C38H36 (P-1): theory against experiment

Volume: calculated: r2SCAN+rVV10 9 Å³/atom | experiment: 9.43 Å³/atom (90 K, diffraction)